Calculated properties

Crystal & Symmetry & Method & Volume per atom [A^3/atom] & measured \\
\hline
CaYAl₄ & F4̄3m, no. 216 & DFT (r2SCAN) & 21 & - \\
Co2Ni6Pt & C2/m & DFT (r2SCAN) & 11 & - \\
ordered Hf₀.₅Zr₂.₅In₂ & P4/mmm, no. 123 & DFT (r2SCAN) & 22 & - \\
NaNp2S3 & Immm & DFT (r2SCAN) & 23 & - \\
C7H6ClFN2S & P-1 & r2SCAN+rVV10 & 11 & volume 11.74 Å³/atom (100 K, diffraction) \\
Rb₃Ac₃PuS₈ & R3̄m, no. 166 & r2SCAN+rVV10 & 34 & - \\
NiRhIr₆ & P4/mmm, no. 123 & DFT (r2SCAN) & 14 & - \\
FrLi₅(BO₃)₂ & C2/c, no. 15 & DFT (r2SCAN) & 12 & - \\
Cs₂ZnPH & P2₁/m, no. 11 & r2SCAN+rVV10 & 29 & - \\
YCrMnSi2 & I-4m2 & DFT (r2SCAN) & 17 & - \\
Rh₂(SeO₃)₃ & P6₃/m, no. 176 & DFT (r2SCAN) & 14 & - \\
NiSi₃P₂ & P1, no. 1 & DFT (r2SCAN) & 16 & - \\
Sc₄PdPt₂ & R3̄m, no. 166 & DFT (r2SCAN) & 20 & - \\
SrAg2Sb2 & P4/nmm & r2SCAN+rVV10 & 26 & - \\
Co₃Ir & Cmmm, no. 65 & DFT (r2SCAN) & 12 & - \\
CrSnO₂ & P6₃/mmc, no. 194 & r2SCAN+U & 13 & - \\
Sc₅MgCu₄ & P4/mmm, no. 123 & DFT (r2SCAN) & 18 & - \\
AcPtI & P3̄m1, no. 164 & r2SCAN+rVV10 & 35 & - \\
CaIrP & I4₁md, no. 109 & DFT (r2SCAN) & 19 & - \\
NpIClF & R3m & r2SCAN+rVV10 & 27 & - \\
C7H8ClNO3S & Cc & r2SCAN+rVV10 & 10 & volume 10.41 Å³/atom (173 K, diffraction) \\
Hf₃Mn₂Co₇ & R3̄m, no. 166 & DFT (r2SCAN) & 14 & - \\
AuSnSe₂ & R3̄m, no. 166 & r2SCAN+rVV10 & 29 & - \\
La₃Ge₃Si₂ & Cmcm, no. 63 & DFT (r2SCAN) & 24 & - \\